compound  symmetry  system  functional  result  experiment
FeNi2Pt  P4/mmm  -  r2SCAN+rVV10  atomic volume 12.1 Å³/atom  -
KAgBr4  P2_1/c, monoclinic  -  r2SCAN+rVV10  formation energy -0.79 eV/atom  -
KCrF3  I4/mcm  -  DFT (PBE)  total magnetic moment per atom 0.00 μ_B/atom  -
T′-La2PdO4  I4/mmm  -  r2SCAN meta-GGA  mass density 7.16 g/cm³; formation energy ΔE_cp relative to the most competing phases 41 meV per atom; cohesive energy of the solid 6.15 eV/atom; density of states at the Fermi energy 0.39 per eV per atom  density 7.177 g/cm³ (powder, X-ray)
ThIr2Si2  I4/mmm, tetragonal  -  DFT (PBEsol)  atomic volume 16.8 Å³/atom  -
BaZrN2  P4/nmm, tetragonal  -  HSE06 hybrid DFT  calculated bandgap 2.10 eV  band gap 1.97 eV (polycrystal, optical absorption edge)
lanthanum orthoferrite (LaFeO3)  I4/mcm, tetragonal  -  r2SCAN+U  largest atomic magnetic moment 3.90 μB; volume magnetization μ_0M 0.00 T; min(E_non-FM) − E_FM -266 meV per magnetic atom  LaFeO3 (Pnma): saturation magnetisation 0.008294 T (weak ferromagnetism of canted antiferromagnet); LaFeO3 (orthorhombic perovskite, Pnma): ordered moment 4.6 μB (for Fe)
Rb2LiAuI6  I4/mmm, tetragonal  -  r2SCAN+rVV10  total magnetic moment per atom 0.00 μ_B/atom  -
Cu2SiP2  I-42d, tetragonal  -  HSEsol  atomic volume 15.5 Å³/atom  -
AgAuHgP2  Cmcm, orthorhombic  start: r²SCAN  GW (G₀W₀@r2SCAN)  calculated bandgap 0.37 eV  -
SrSiH8  P-31c, trigonal  -  DFT (PBE)  atomic volume 9.8 Å³/atom  -
La3BN2(CN2)3  P2/m, monoclinic  -  r2SCAN meta-GGA  calculated E_g^dir 2.92 eV  -
MnFeBr4  R-3m  -  r2SCAN+U+rVV10  formation energy -1.05 eV/atom  -
Rb3LiBe2F8  P-3m1  -  r2SCAN meta-GGA  mass density 3.62 g/cm³; formation energy ΔE_cp relative to the most competing phases 20 meV per atom; cohesive energy of the solid 4.62 eV/atom  -
Rb3CrMn2As3  Cmme  -  r2SCAN+rVV10  total magnetic moment per atom 0.00 μ_B/atom  -
arsenopyrite-type RuAsS  -  -  r2SCAN meta-GGA  mass density 7.02 g/cm³; formation energy ΔE_cp relative to the most competing phases 11 meV per atom; cohesive energy of the solid 4.63 eV/atom  density 7.08 g/cm³ (arsenopyrite type, 298 K, X-ray density)
marcasite-type MnSb2  Pnnm  -  r2SCAN meta-GGA  formation energy -0.11 eV/atom  -
KLi(N3)2  C2, monoclinic  -  r2SCAN meta-GGA  formation energy -0.15 eV/atom  -
Rb2GeBr6  Fm-3m  -  HSE06+D3  total magnetic moment per atom 0.00 μ_B/atom  -
Li2ZnSnSe4  Pc  -  HSE06 hybrid DFT  calculated bandgap 2.60 eV  band gap 2.0 eV (monoclinic)
BaRh2Ga2  I4/mmm  -  r2SCAN meta-GGA  total magnetic moment per atom 0.00 μ_B/atom  -
K2Ba2W3O12  C2  -  r2SCAN meta-GGA  bulk modulus B_0 22 GPa  -
Ag2NiFeO4  C2/m  -  r2SCAN+U  largest atomic magnetic moment 3.97 μB; volume magnetization μ_0M 0.00 T; absolute spin polarisation at the Fermi level 0.0 %; min(E_non-FM) − E_FM -17 meV per magnetic atom  -
V6NiSb  Pm-3  -  r2SCAN meta-GGA  mass density 7.31 g/cm³; formation energy ΔE_cp relative to the most competing phases 99 meV per atom; cohesive energy of the solid 4.53 eV/atom; density of states at the Fermi energy 0.81 per eV per atom  -